With GGA-PBEsol, we obtain for intermetallic LaFe3Pb2 (P6/mmm) (at 3 gigapascals) a lattice constant a of 5.596 Å, a unit cell dimension c of 4.246 Å, a density of 10.40 g/cm^3, a mean nearest-neighbour (NN) spacing of 2.761 Å and a Fe-site bond length averaged over the 8 nearest neighbours of 2.733 Å.

Calculations on Al1 Cd1 Cl1 S2 (P2/m) (at 4.5 gigapascals) with r²SCAN yield a lattice constant a of 4.129 Å, a cell length b of 3.401 Å, a unit cell dimension c of 7.651 Å, a density of 3.766 g/cm^3, a mean nearest-neighbour (NN) spacing of 2.407 Å and a shortest S–X distance (X in the first shell) of 2.290 Å.

Calculations on the gallium aluminum nitride GaAl2N3 (Cm) (biaxially strained by +0.75% in the (010) plane) with GGA-PBEsol yield a lattice constant a of 11.57 Å, a cell length b of 3.122 Å, a unit cell dimension c of 7.475 Å, a density of 4.217 g/cm^3, a mean nearest-neighbour (NN) spacing of 1.906 Å and a shortest Al–X distance (X in the first shell) of 1.895 Å.

With GGA-PBEsol, we obtain for SiGeO4 (Cmmm) a lattice constant a of 6.062 Å, a cell length b of 6.129 Å, a unit cell dimension c of 2.785 Å, a density of 5.286 g/cm^3 and a mean nearest-neighbour (NN) spacing of 1.809 Å.

With rev-vdW-DF2, we obtain for BN (P-6m2) (+3% uniaxial strain along [11-20]) a lattice constant a of 2.518 Å, a unit cell dimension c of 6.475 Å, a density of 2.279 g/cm^3, a mean nearest-neighbour (NN) spacing of 1.450 Å, a shortest B–X distance (X in the first shell) of 1.450 Å and a distance from boron to the furthest atom in its first coordination sphere of 1.475 Å. In experiments on unstrained BN (cubic, F-43m), the density is 3.49 g/cm³ (polycrystal, compact pressed at 2440 C, no residual graphitic BN, water immersion). In experiments on unstrained BN (α, hexagonal, P-6m2), a = 2.504, c = 6.661 Å.

Calculations on CaSrZr2O6 (P4/mmm) (at 20 GPa) with GGA-PBEsol yield a lattice constant a of 3.985 Å, a unit cell dimension c of 7.968 Å, a density of 5.331 g/cm^3, a mean nearest-neighbour (NN) spacing of 2.152 Å, a shortest O–X distance (X in the first shell) of 1.977 Å and a distance from oxygen to the furthest atom in its first coordination sphere of 2.007 Å.

Calculations on the strontium nickel arsenide SrNi2As2 (I4/mmm) with GGA-PBE yield a lattice constant a of 4.155 Å, a unit cell dimension c of 10.64 Å, a density of 6.416 g/cm^3 and a mean nearest-neighbour (NN) spacing of 2.561 Å. Experiment gives it a = 4.148, c = 10.231 Å (ThCr2Si2-type collapsed tetragonal, single crystal, 300 K, single-crystal XRD).

With PBE+U, we obtain for the sodium manganese oxide Na6MnO5 (I4mm) a lattice constant a of 7.509 Å and a unit cell dimension c of 5.417 Å.